{"formula": "Hf1 O5 W1", "sg": "Pmn21", "xc": "MACE-MPA-0 (machine-learned potential)", "remark": "without LO-TO splitting", "highest-frequency Γ mode without LO–TO splitting [cm-1]": 859}
{"formula": "4H-SiC", "case": "at 7.5 GPa", "xc": "PET-MAD-S 1.6 (machine-learned potential)", "remark": "without LO-TO splitting", "highest-frequency Γ mode without LO–TO splitting [cm-1]": 938, "measured": "SiC (3-layer polytype, F-43m) at ambient pressure: highest zone-centre phonon 795 cm⁻¹ (Raman)"}